DFT results

YAg2P2 (I4/mmm, #139)
functional: PET-OMat-S (machine-learned potential)
remark: without LO-TO splitting
highest Γ-point phonon frequency: 278 cm-1

LuNi5 (P6/mmm)
functional: revTPSS
N(E) within ~0.2 eV of E_F: 0.890 states/eV per atom
spin polarisation near the Fermi level: -31.83 %
largest single-site spin moment (m_max): 0.382 μ_B

V2TaTiC4 (P2/c, #13)
functional: DFT (PBE)
minimum first-shell coordination distance d_min of V: 2.084 Å
maximum first-shell bond length around vanadium: 2.145 Å

Hf2Ta3WC6 (Cm, #8)
functional: SevenNet-0 (machine-learned potential)
volume per atom: 11.5 Å³/atom

zinc-blende CdTe (F-43m, #216), ε_[111] = -0.5%, uniaxial
functional: PBE+D3(BJ)
strain energy per atom: 0.124 meV per atom
axial stress under uniaxial loading (tensile positive): -0.230 GPa

LiCoO2 (P4/mmm, #123)
functional: DFT (PBEsol)
volume per atom: 7.8 Å³/atom
observed: LiCoO2 (R-3m): volume = 8.06 Å³/atom (diffraction)

Cs2ZrF4Br2 (P4/mmm, #123)
functional: r2SCAN meta-GGA
volume per atom: 26.0 Å³/atom

CoCO3 (R-3c), +1.5% uniaxial strain along [0001]
functional: DFT (PBE)
largest single-site spin moment (m_max): 2.491 μ_B
strain energy per atom: 0.752 meV per atom
axial stress under uniaxial loading (tensile positive): 1.674 GPa

Mn3FeSi4 (R3, #146), +1.5% [0001]/[11-20] shear strain
functional: revPBE
N(E) within ~0.2 eV of E_F: 1.112 states/eV per atom
strain energy per atom: 1.016 meV per atom
τ: 1.949 GPa

TaTiMo2 (P2/m, #10)
functional: DFT (PBE)
lowest Γ-point phonon frequency excluding acoustic modes (imaginary reported as negative): 134.5 cm-1

HfZrGe2O8 (I-4)
functional: SevenNet-l3i5 (machine-learned potential)
bulk elastic modulus: 212 GPa

Pt2Ni5 (R-3m, #166), FM spin arrangement
functional: DFT (PBEsol)
net magnetic moment μ: 0.53 Bohr magnetons per atom